Computed values

crystal; space group; case; experiment; theory; remark; volume [Å3/atom]
Ca2TiSnO6; P4/mmm; -; -; rigid-ion Morse (force field); -; 12.2
Ga₂TeSe; P3m1, trigonal; -; -; PBE+D3(BJ); -; 27.3
B2 PbTe; -; -; PbTe (Fm-3m): volume = 33.36 Å³/atom (120 K, diffraction); GFN1-xTB (tight binding); -; 25.4
K₅AgSe₃; P6̄2m, hexagonal; -; -; GGA-PBEsol; -; 35.7
MoCrSe₆; Pm, monoclinic; -; -; rVV10; -; 29.1
AgAuO; Cmme, orthorhombic; under uniaxial strain of +2.4% in the [100] direction; -; GGA-PBEsol; -; 17.2
antiperovskite Ca3PbO; Pm-3m; -; volume = 22.77 Å³/atom (diffraction); MS2; -; 22.8
Hg3S2Se; Cm; -; -; GGA-PBEsol; -; 26.7
Al2NP; P-6m2; -; -; LDA; -; 19.1
Mo₄Cr₄CN₇; P3m1, trigonal; biaxial ε∥ = +2%, (0001) plane; -; GGA-PBE; doubtful; 9.4
Sc₂GaAlS₆; R3, rhombohedral; -; -; GGA-PBEsol; -; 19.2
HfPtS₄; P2/m, monoclinic; -; -; rev-vdW-DF2; -; 20.1
InTaSb2O; C2/m; at 12 GPa; -; GGA-PBEsol; -; 20.8
MgZnTe2; P-4m2; -; -; revPBE+D3; -; 31.2
tetradymite-type Sb₂SeTe₂; -; biaxial ε∥ = +2.25%, (0001) plane; unstrained Sb2SeTe2 (R-3m): volume = 30.32 Å³/atom (302 K, diffraction); r²SCAN+D3(BJ); -; 31.3
InGaAsSb; Pm, monoclinic; -; -; SevenNet-0 (machine-learned potential); -; 29.9
Hf₃SnS₈; P3̄m1, trigonal; -; -; PBE+D3(BJ); -; 21.8
Eu₂Ni₁₂P₇; P6̄, hexagonal; -; -; PBE+U; -; 12.8
GaAlAs₂; R3m, rhombohedral; biaxial ε∥ = -0.8%, (0001) plane; -; GGA-PBEsol; -; 22.5
MgSnSSe; R3m, rhombohedral; -; -; GGA-PBE; -; 23.3
LaFe₄C₄; P4₂/nmc, tetragonal; -; -; GGA-PBE; -; 9.5
In₂GeSiO₇; Cm, monoclinic; biaxial ε∥ = -1.6%, (100) plane; -; SevenNet-0 (machine-learned potential); -; 12.7
Ga₄PAs₂Sb; P1, triclinic; -; -; GGA-PBEsol; -; 23.4
La₃Tl; Pm3̄m, cubic; -; volume = 32.39 Å³/atom (diffraction); r²SCAN+D3(BJ); -; 31.8